Simulation summary

| Formula | Space group | Theory | Volume [Å³ per atom] | experiment |
|---|---|---|---|---|
| CuLaOTe | #129 | r2SCAN meta-GGA | 20 | - |
| P₂O₃Cl₆ | #1 | r2SCAN+D4 | 24 | - |
| BeHg₃Te₂Cl₄ | #9 | r2SCAN+rVV10 | 28 | - |
| ClF₃ | #1 | r2SCAN+rVV10 | 16 | ClF3 (P21/c): volume 16.09 Å³/atom (diffraction) |
| FeCrB₂ | #109 | DFT (PBE) | 8 | - |
| HgO | #151 | r2SCAN+D4 | 17 | HgO (Imm2): volume 16.13 Å³/atom (diffraction) |
| B2 AuLu | - | DFT (PBE) | 22 | volume 21.35 Å³/atom (diffraction) |
| BiZrSc | #139 | r2SCAN meta-GGA | 24 | - |
| UYO₄ | #70 | DFT (PBE) | 13 | - |
| PbSr₃O₄ | #221 | r2SCAN meta-GGA | 17 | - |
| VCrCsF₆ | #74 | r2SCAN+U | 16 | - |
| YSiTe₃ | #148 | r2SCAN+rVV10 | 33 | - |